1. CoNiSi (space group Pnma), at 10 GPa: r²SCAN lattice constant a 4.838 Å, lattice constant b 3.616 Å, lattice constant c 6.908 Å, density 8.008 g/cm³, mean distance to the nearest neighbour 2.260 Å, shortest distance from Co to its first shell of neighbours 2.269 Å; vs experiment: CoNiSi (Pnma): a = 4.964 Å (powder, Guinier X-ray diffraction, on the paper's own axes)
2. TaRhGa (space group Pnma), on the lattice of ScRhGa: r²SCAN density of states within about 0.4 eV of the Fermi level 0.628 states/eV per atom
3. C2Sc (space group C2/m): r²SCAN density of states within about 0.2 eV of the Fermi level 0.090 states/eV per atom
4. Zr4CoNi (space group I422): optB88-vdW energy of formation -0.33 eV/atom
5. OSSb (space group I4/mmm): LAK volume 18.2 Å³/atom
6. FePd12Pt3 (space group P4/mmm): PBEsol net moment 0.34 μB/atom
7. Ca2In3O8Sc (space group Cm): PBEsol energy of formation -2.40 eV/atom
8. AgAl4CoNiPt (space group Pmmm): HSE06 (remark: doubtful: it relaxed to a cell whose proportions differ from the given one's by over 8%) net moment 0.21 μB/atom
9. Au2GaRhSc4 (space group R-3m): MACE-MPA-0 (machine-learned potential) lowest optical phonon at the zone centre (negative if imaginary) 43.49 cm⁻¹
10. ordered PbSn0.5Si0.5P2 (space group I-4): PET-OMAD-S (machine-learned potential) lowest optical phonon at the zone centre (negative if imaginary) 26.48 cm⁻¹
11. AgCdSr2 (space group P2_1/m): HSE06 volume 34.8 Å³/atom
12. Y2CBrCl (space group Cm), R3m order: HSE06+D3 density 4.412 g/cm³, mean distance to the nearest neighbour 2.640 Å